Formula & Space group & Case & Functional & Remark & Result & observed \\
\hline
orthorhombic TiNb$_2$ & Cmcm, orthorhombic & (100) in-plane biaxial strain of +1% & PBEsol & - & computed E$_{gap}$ 0.00 eV & - \\
cubic CrAg$_3$S$_4$ & P-43m, cubic & - & PBEsol & - & formation energy -0.19 eV/atom & - \\
1T-PdSe2 & P-3m1 & - & TM & - & DOS near E$_F$ (about ±0.2 eV) 0.398 states/eV per atom; average electron speed at the Fermi level 5.377 10⁵ m/s & - \\
rhombohedral C$_4$Cl$_3$CoO$_4$Pb & R3, rhombohedral & - & r2SCAN+rVV10 & doubtful & hole effective mass (harmonic mean over directions) 8.800 m_e & - \\
tetragonal Ti$_5$Pt$_3$ & P-4m2, tetragonal & - & HSE06 & - & computed E$_{gap}$ 0.00 eV & - \\
triclinic CaGe$_2$O$_5$ & - & (001) in-plane biaxial strain of -2.25% & M06 & - & computed smallest valence-to-conduction band gap at the same k-point 5.592 eV & - \\
NiAs-type AlAs & P6$_3$/mmc, hexagonal & (0001) in-plane biaxial strain of -2% & mBEEF & - & DOS near E$_F$ (about ±0.2 eV) 0.176 states/eV per atom; average electron speed at the Fermi level 6.716 10⁵ m/s; average in-plane stress (tensile positive) -3.708 GPa & - \\
VSn2PtSe8 & P-3m1 & - & rev-vdW-DF2 & - & mean atomic volume 23.3 A^3/atom & - \\
cubic perovskite KNbO$_3$ & - & uniaxial strain ε = +3% along [001] & WC & - & median energy of optical excitations 4.824 eV & - \\
tetragonal WPt$_5$ & P4/mmm, tetragonal & pressure: 16 GPa & rSCAN & - & DOS near E$_F$ (about ±0.2 eV) 1.071 states/eV per atom & - \\
MgTaCo6 & P4/mmm & - & PBEsol & - & aggregate shear-wave velocity V$_S$ 2.775 km/s; Debye temperature derived from elastic moduli 408.1 K & - \\
bcc In & - & - & PET-OMat-S (machine-learned potential) & - & mean atomic volume 27.7 A^3/atom & In (I4/mmm): volume = 26.02 Å³/atom (diffraction) \\
Li2CdPbO4 & Cmmm & - & SevenNet-l3i5 (machine-learned potential) & - & mean atomic volume 11.9 A^3/atom & - \\
trigonal Rb$_2$Sn$_2$SbBi & P3m1, trigonal & - & PBEsol & - & formation energy -0.30 eV/atom & - \\
Y4Zn4AlPb & P4/m & - & LDA & - & DOS near E$_F$ (about ±0.2 eV) 0.676 states/eV per atom & - \\
monoclinic Zr$_2$SnSSe$_5$ & Cm, monoclinic & - & BEEF-vdW & - & computed E$_{gap}$ 0.20 eV & - \\
monoclinic VNbCN & C2/m, monoclinic & pressure: 6 GPa & PET-MAD-S 1.6 (machine-learned potential) & - & mean atomic volume 9.9 A^3/atom & - \\
Mn3Co2Ni7 & Pmmm & at 4 GPa & PBEsol & - & longest Mn–neighbour distance in the first coordination sphere 2.475 angstrom; relative volume variation -1.925 % & - \\
tetragonal Ti$_5$WMn$_4$ & P4/mmm, tetragonal & pressure: 12 GPa & MACE-MPA-0 (machine-learned potential) & - & mean atomic volume 13.0 A^3/atom & - \\
monoclinic HfSnS$_4$ & C2/m, monoclinic & - & LDA & - & mean atomic volume 21.0 A^3/atom & - \\
orthorhombic TaW$_3$ & Immm, orthorhombic & - & EV93 & - & DOS near E$_F$ (about ±0.2 eV) 0.365 states/eV per atom; average electron speed at the Fermi level 7.452 10⁵ m/s & - \\
monoclinic ordered GaTe$_{0.25}$Se$_{0.75}$ & Pm, monoclinic & - & B1WC & - & computed E$_{gap}$ 1.61 eV & - \\
V5Ge3 & P63/mcm & - & BEEF-vdW & - & DOS near E$_F$ (about ±0.4 eV) 0.996 states/eV per atom; DOS spin polarization near E$_F$ 3.07 %; largest on-site spin moment 0.331 Bohr magnetons & - \\
L12 TaCo3 & Pm-3m & +3% uniaxial strain along [111] & PBEsol & - & computed E$_{gap}$ 0.00 eV & - \\